[PET-MAD-S 1.6 (machine-learned potential)] bcc indium: volume per atom = 26 Å3/atom; vs experiment: In (I4/mmm): volume = 25.49 Å³/atom (diffraction)
[PET-MAD-S 1.6 (machine-learned potential)] CuInSe2 in Pmn21: ΔH_f = -0.5 eV/atom; vs experiment: CuInSe2 (I-42d): formation enthalpy = -200 kJ/mol
[MACE-MPA-0+D3(BJ) (machine-learned potential)] Br4Nb2S3Se in #8, freestanding sheet, 2 layers: cleavage energy = 0.4 J m⁻²
[DFT (PBEsol)] EuCoPdAl9 in P-6m2, neutral Co-on-Al antisite (10-fold site), 24-atom cell: total spin magnetic moment of the cell = 13.62 μ_B, largest on-site spin moment = 6.567 μ_B
[revTPSS] AlAsGaN in #26 (remark: doubtful: it includes the strain energy of another functional's geometry): ΔH_f = -0.4 eV/atom
[DFT (PBE)] Al5GaIn3N9 in #143, far pair: defect–defect interaction energy (negative if attractive) = 0.016 eV
[PW91] hafnium oxide(100) surface in #29, 10.4 Å film: calculated minimum direct energy gap = 4.181 eV; vs experiment: bulk HfO2 (monoclinic, P21/c): smallest direct gap = 5.61 eV (powder, 300 K, diffuse reflectance)
[DFT (PBEsol)] CGeSiSn(11-20) surface in #160, 5.6 Å film: workfunction = 4.8 eV
[DFT (PBEsol)] cubic calcium fluoride, neutral Cu interstitial defect (Cu_i), 24-atom cell: largest atomic shift in the host crystal = 0.087 angstrom
[DFT (r2SCAN)] BiSbSeTe2, Sn substituting for Bi in a sheet, 1 in 4 (remark: doubtful: the moment doesn't fit the electron count, so bands are partly filled on this k-mesh): total spin magnetic moment of the cell = 0.778 μ_B, largest on-site spin moment = 0.115 μ_B
[DFT-LDA] WGeSi in Cmcm: lattice parameter a = 4.580 angstrom, lattice constant b = 7.953 angstrom, lattice constant c = 4.575 angstrom, ρ_calc = 11.34 g cm⁻³, average nearest-neighbour interatomic distance = 2.613 angstrom, smallest interatomic separation = 2.612 angstrom
[DFT (PBEsol)] MgNi4S6 in R-3, (0001) surface, 5.3 Å film: calculated energy gap = 0.0 eV
[revTPSS] gamma-yttrium disilicate(010) surface, 16.2 Å film (remark: doubtful: it includes the strain energy of another functional's geometry): surface energy per unit area = 1.0 J m⁻²
[DFT (PBE)] GeSe2 in I-42d, neutral O interstitial, 24-atom cell, Ge-rich: formation enthalpy = -0.7 eV
[HSE06@PBE] MoSeTe in #164, freestanding sheet, 3 layers: calculated minimum direct energy gap = 1.864 eV
[DFT (r2SCAN)] hafnium disilicide, (001)-cut slab, about 9 Å thick, with Zr for the outermost Hf: calculated energy gap = 0.0 eV
[DFT-LDA] GeN4SiSn(010) surface in #11, 4.7 Å film: surface energy per unit area = 2.3 J m⁻²
[MACE-MPA-0+D3(BJ) (machine-learned potential)] Ga2AlN3 in P3m1, neutral Ga vacancy (site 3 of 4), 36-atom cell, from the pure elements: formation enthalpy = 7.0 eV
[r2SCAN+D4] Bi3SbS2Te4 in Cm: calculated energy gap = 0.6 eV
[DFT (r2SCAN)] Ga4Al2As5N in Pm: lattice parameter a = 6.697 angstrom, lattice constant b = 3.859 angstrom, lattice constant c = 9.428 angstrom
[DFT-LDA] magnesium metasilicate(100) surface in #12, 6.2 Å film: calculated minimum direct energy gap = 5.018 eV; vs experiment: bulk MgSiO3 (enstatite, Pbca): band gap = 8.8 eV (300 K, normal-incidence specular reflectance)
[LAK] Al2As3Ga in #9 (remark: doubtful: it includes the strain energy of another functional's geometry): ΔH_f = -0.5 eV/atom
[DFT (PBE)] niobium nitride, (11-20)-cut slab, about 8 Å thick, with Hf for the outermost Nb: workfunction = 3.9 eV
[DFT-LDA] B20 GeRu(001) surface in #198, 7.2 Å film: surface energy per unit area = 2.0 J m⁻²